lithium hydride in I-43d, No. 220 | DFT (PBE) | calculated bandgap energy: 3.56 eV
lead hydroxyiodide in P3m1, No. 156 | HSE06 hybrid DFT | calculated bandgap energy: 3.53 eV
monoclinic yttria | HSE06 hybrid DFT | calculated bandgap energy: 5.61 eV; vs measured: Y2O3 (Ia-3): band gap 5.7 eV
AlPtLa in Pbcm, No. 57 | r2SCAN meta-GGA | calculated bandgap energy: 0.00 eV
InLuN₂ in I4₁/amd, No. 141 | HSEsol | calculated bandgap energy: 2.32 eV
Zr4I5Br3 in Pm | HSEsol | calculated bandgap energy: 0.87 eV
beta-HgS in F-43m | HSE06 hybrid DFT | calculated bandgap energy: 0.39 eV; vs measured: HgS (F-43m): optical gap 0.54 eV (film, absorption edge from transmission and reflection)
NaMgF3 in Cmcm | HSE06 hybrid DFT | calculated bandgap energy: 9.10 eV
Cr₃S₂Cl₂ in P-1, No. 2 | r2SCAN+rVV10 | calculated bandgap energy: 0.38 eV
Bi₂RbF₇ in Cm, No. 8 | r2SCAN+rVV10 | calculated bandgap energy: 4.46 eV
LaHBr₂ in P6₃/mmc, No. 194 | HSE06+D3 | calculated bandgap energy: 4.85 eV
Nb₂SrLiO₆F in I-4m2, No. 119 | HSE06 hybrid DFT | calculated bandgap energy: 3.38 eV